EuMgNiH4 (P213): calculated and measured properties

Volume. Calculations give 11.13 Å³/atom with DFT-r2SCAN. Measurements give 11.47 Å³/atom (diffraction).